Calculated properties

Ti4SnO10 (P4_2/mnm, #136) by r2SCAN+rVV10 → net spin moment 0.00 Bohr magnetons per atom
Zr3GeN2 (P6_3/mmc, #194) by r2SCAN → elongation of the equilibrium crystal shape 1.44, flatness of the Wulff polyhedron 1, area fraction of the dominant facet family in the Wulff shape 39 %, average surface energy of the equilibrium crystal shape 1.75 J/m², formation energy at a particle size of 5 nm -1.287 eV per atom, degree of sphericity of the equilibrium crystal habit 0.93
Ag8Cu8Zn8Sn7IrSe32 (C2, #5) by r2SCAN+rVV10 → density 5.89 g/cm3, decomposition energy ΔE_d (compound minus competing phases) 57 meV per atom, energy of cohesion 3.36 eV per atom, density of states at the Fermi energy 0.04 per eV per atom
ordered In2Se0.5S2.5 (Imma, #74) by DD-RSH-CAM with spin-orbit coupling → calculated minimum direct energy gap less the fundamental gap with the dielectric-dependent range-separated hybrid DD-RSH-CAM 0.08 eV
NbNi2B2 (I4/mmm, #139), (112) slab by RPBE → RPBE ΔE_ads(*H) -0.67 eV, DFT-RPBE CO adsorption energy -1.54 eV, ΔE_H* − ΔE_CO* from RPBE 0.87 eV
pyrochlore Lu2Ru2O7, (210) slab by r2SCAN → surface energy 1.85 J/m²
B2 PdBe by r2SCAN → average volume per atom 11.1 Å³ per atom; vs experiment: volume = 11.13 Å³/atom (diffraction)
Ba3Pb2(BO3)3Br (C2221) by r2SCAN+U ΔSCF, scaled to measurement → estimated energy of the first Ce³⁺ 4f–5d absorption band 3.91 eV
MgFeGaO4 (P4_122, #91) by r2SCAN → formation energy -2.21 eV per atom
MgTi3N4 (Pm-3m), neutral N vacancy by r2SCAN → net magnetic moment of the vacancy supercell relative to the pristine supercell 0.00 μB
Ag2BiSbSe4 (I-4m2, #119) by HSE06 with spin-orbit coupling → HSE06 energy gap without minus with spin-orbit interaction 0.00 eV
AgBiP2Se6 (R-3, #148), (0001) slab by the study of adsorption in HSE06 (starting from r2SCAN+rVV10's structures) → HSE06-calculated hydrogen adsorption energy ΔE_H 1.21 eV
olivine-type Mg2SnSe4 by HSE06 → calculated E_g^dir 2.36 eV, bandgap calculated with spin–orbit coupling (SOC) 2.22 eV
MnNi2 (P4/mmm, #123) by r2SCAN → average volume per atom 11.4 Å³ per atom
zinc gallate (R-3, #148) by r2SCAN → net spin moment 0.00 Bohr magnetons per atom
MgB2C2 (Ibam), no spin by HSE06 → calculated energy gap 1.30 eV
dizirconium carbide (P-3m1, #164) by r2SCAN → maximum local magnetic moment 0.08 μB, saturation magnetisation μ_0M_s 0.00 T, spin polarization ratio at the Fermi energy (absolute value) 0.00 %, energy advantage of parallel spin alignment over the best alternative arrangement -12.6 meV per magnetic atom
MnFe6Ga6 (R-3m, #166) by r2SCAN → average volume per atom 13.7 Å³ per atom
CdGa2SnP4 (I-42m, #121) by HSEsol → calculated E_g^dir 1.70 eV, bandgap calculated with spin–orbit coupling (SOC) 1.66 eV, density 4.62 g/cm3, decomposition energy ΔE_d (compound minus competing phases) 26 meV per atom
Ca3Fe3SbSi2O14 (P321, #150) by HSE06 → calculated energy gap 4.10 eV
FeRh5Ga4 (P4/mmm) by r2SCAN → average volume per atom 13.5 Å³ per atom
HfNb5C4 (C2/m, #12) by r2SCAN → average volume per atom 13.4 Å³ per atom
La2Si3O9 (P6_3/m, #176), (10-10) slab by HSE06, as a correction to r2SCAN → HSE06 electron affinity 1.37 eV, ionisation energy calculated with HSE06 7.64 eV
MgZr4N5 (I4/m, #87), zinc interstitial (Zn_i) by r2SCAN → binding energy (BE) of one additional Zn atom -7.60 eV, insertion voltage V_ins (one Zn atom added) -3.80 V, effective volume of one added zinc atom 16.7 Å3, M_tot(host cell + one Zn atom) − M_tot(host cell) 0.00 μB